Calculated properties

DFT (PBEsol) run on Ta3N4 (space group Pm-3m) finished: formation energy from the elements = -1.14 eV atom⁻¹
r2SCAN meta-GGA run on TiNbCCl2 (space group P3m1) finished: formation energy from the elements = -1.42 eV atom⁻¹
optB86b-vdW run on Tl2TeO3 (space group C2) finished: formation energy from the elements = -0.95 eV atom⁻¹
r2SCAN meta-GGA run on cesium titanium oxide Cs2Ti3O7 (space group P-421m) finished: formation energy from the elements = -2.98 eV atom⁻¹
r2SCAN meta-GGA run on Co-Ga compound CoGa3 (space group P42/mnm) finished: formation energy from the elements = -0.19 eV atom⁻¹; vs measured: formation enthalpy = -117.6 kJ/mol (powder, 298 K, direct synthesis calorimetry)
r2SCAN meta-GGA run on calcium rhodium antimonide Ca5Rh6Sb6 (space group Im-3m) finished: formation energy from the elements = -0.85 eV atom⁻¹
rev-vdW-DF2 run on α-TiNI finished: formation energy from the elements = -1.26 eV atom⁻¹
r2SCAN+rVV10 run on lithium fluoride Li7F (space group P-3m1) finished: formation energy from the elements = -0.76 eV atom⁻¹